- ZnCd4MgO6 [Cm, monoclinic]: MACE-MPA-0 (machine-learned potential) atomic volume 12 A^3/atom
- CLLC (Cs2LiLaCl6) [I4/mmm, tetragonal]: PET-OMat-S (machine-learned potential) atomic volume 32 A^3/atom
- tantalum(V) nitride (Ta3N5) [Cmcm, orthorhombic]: MACE-MPA-0 (machine-learned potential) atomic volume 13 A^3/atom [measured: volume 12.73 Å³/atom (diffraction)]
- La2TeSO2 [Aem2, orthorhombic]: PBE atomic volume 22 A^3/atom
- CuCo2 [P-3m1, trigonal]: PBEsol atomic volume 11 A^3/atom
- Al2PAs [P3m1]: PBEsol atomic volume 22 A^3/atom
- Sn2GeSiO8 [Pmmm, orthorhombic]: MACE-MPA-0+D3(BJ) (machine-learned potential) atomic volume 10 A^3/atom
- Ta2NbHf2C5 [Imm2, orthorhombic]: r²SCAN atomic volume 12 A^3/atom
- C40 tantalum digermanide: vdW-DF-cx atomic volume 16 A^3/atom [measured: volume 15.79 Å³/atom (diffraction)]
- Co3NiB2 [Fmm2]: SevenNet-0 (machine-learned potential) atomic volume 9 A^3/atom
- rhodium aluminide (RhAl) [R-3m, rhombohedral]: SevenNet-0 (machine-learned potential) atomic volume 14 A^3/atom
- Ge2Sb2Se5 [P-3m1]: r2SCAN+rVV10 atomic volume 25 A^3/atom
- Cd4Se2STe [Pmm2]: Stillinger-Weber (force field) atomic volume 28 A^3/atom
- Al3Ga4BN4As4 [P3m1, trigonal]: PET-OMat-S (machine-learned potential) atomic volume 16 A^3/atom
- Ga3AlAsP3 [R3m, rhombohedral]: PBEsol atomic volume 21 A^3/atom
- HgCdSTe [R3m, rhombohedral]: PBEsol atomic volume 30 A^3/atom